Computed values

- CsNiCl3 in P63/mmc: r2SCAN+U current spin polarization P (maximized over direction) 0.0 %, maximum altermagnetic splitting ΔE_max 0.00 eV, average altermagnetic (AM) splitting of opposite-spin bands 0.000 eV, energy by which the lowest altermagnetic ordering is favored over its best non-AM competitor -0.3 meV per magnetic atom
- SrCl3 in R-3m: PBE total magnetic moment per atom 0.25 μ_B/atom
- LiErS2 in P6_3mc, No. 186: r2SCAN (remark: 4f moments left out) total magnetic moment per atom 0.00 μ_B/atom
- Ba5O2(O2)3 in I4/mmm, No. 139: r2SCAN E_form -2.26 eV/atom
- Mg2V3O5 in R3m, No. 160: r2SCAN+U crystal density 4.77 g/cm3, energy above the lowest-energy combination of other phases 13 meV/atom
- double perovskite Ba2CeBiO6 in C2/m, No. 12: r2SCAN+U E_form -2.75 eV/atom
- RbNaBi2O4 in C2, No. 5: r2SCAN average volume per atom 20.2 Å3/atom
- Li2SiAs2 in Fdd2, No. 43: HSE06 theoretical direct band gap 1.71 eV
- Be3(BO3)F3 in Cmc21: r2SCAN r2SCAN electronic dielectric constant 1.84
- AlBO3 in Pbca, No. 61: r2SCAN0 theoretical bandgap energy 10.03 eV
- Y2MgH3 in P4/nmm, No. 129: r2SCAN E_form -0.62 eV/atom
- Sr2FeO2(BO3) in Ima2, No. 46: r2SCAN+U E_form -2.74 eV/atom
- body-centered cubic K, (110)-oriented surface: r2SCAN+rVV10 surface energy σ 0.14 J/m2 [lab value: K (bcc, Im-3m): mean surface energy 0.149 J/m²]
- Y2HgF7 in P-1, No. 2: PBE average volume per atom 15.1 Å3/atom
- Li6OS2 in Fm-3m, No. 225: PBE crystal density 1.69 g/cm3, energy above the lowest-energy combination of other phases 183 meV/atom, cohesion energy 3.43 eV/atom
- LuInN2 in R-3m, No. 166: HSEsol total magnetic moment per atom 0.00 μ_B/atom
- Tl2CrF6 in P-3m1, No. 164: r2SCAN E_form -2.49 eV/atom
- ThMnPN in P4/nmm, No. 129: r2SCAN+rVV10 largest site-resolved magnetic moment 3.67 μ_B, net magnetization 0.00 T, min(E_non-FM) − EFM -502 meV per magnetic atom
- Ba3Mn2Ni4As6 in I4/mmm, No. 139: r2SCAN average volume per atom 21.2 Å3/atom
- SrB8O7N4 in C2: r2SCAN theoretical direct band gap 4.99 eV
- Cs2CuScCl6 in Fm-3m, No. 225: r2SCAN+rVV10 theoretical bandgap energy 2.08 eV
- KLi2LaBi2 in P-3m1, No. 164: r2SCAN incompressibility 24 GPa
- Heusler LuPd2In in Fm-3m: r2SCAN average volume per atom 18.5 Å3/atom
- AcOI in P4/nmm, No. 129: HSE06 theoretical bandgap energy 4.78 eV
- Ba2TiO4 in P2_1/m, No. 11: PBE theoretical bandgap energy 4.16 eV
- ScAu2Si2 in I4/mmm, No. 139: r2SCAN crystal density 9.36 g/cm3, energy above the lowest-energy combination of other phases 126 meV/atom, cohesion energy 4.44 eV/atom, density of states at the Fermi level 0.25 per eV per atom
- LaTiO3 in Imma, No. 74: r2SCAN largest site-resolved magnetic moment 0.62 μ_B, net magnetization 0.19 T, unsigned degree of spin polarisation at EF 98 %, min(E_non-FM) − EFM 7 meV per magnetic atom [lab value: LaTiO3 (orthorhombic distorted perovskite, Pnma): ordered moment 0.45 μB (for Ti); LaTiO3 (phase not stated): saturation moment per atom 0.0014 μB (polycrystal, 4.2 K, weak ferromagnet, approximate value)]
- Mg3WN4 in Cmcm, No. 63: HSE06 theoretical bandgap energy 4.22 eV
- SmAuIn in P-62m, No. 189: r2SCAN average volume per atom 23.7 Å3/atom [lab value: volume 23.16 Å³/atom (diffraction)]
- BaCoF4 in I-42m: r2SCAN average volume per atom 17.6 Å3/atom [lab value: BaCoF4 (Cmc21): volume 15.02 Å³/atom (diffraction)]
- Ni(ClO4)2 in R-3, No. 148: spin-polarised G0W0 from HSE06 (with PBE+U's spin-orbit coupling added) CBM spin splitting (G0W0+SOC, HSE06 starting point) 1.76 eV, QP band gap Eg (G0W0/HSE06, with SOC) 7.61 eV, separation between the CBM and the lowest empty d state in spin-orbit-corrected one-shot GW starting from HSE06 0.00 eV
- HoCrWO6 in Pna2_1, No. 33: r2SCAN+U E_form -2.86 eV/atom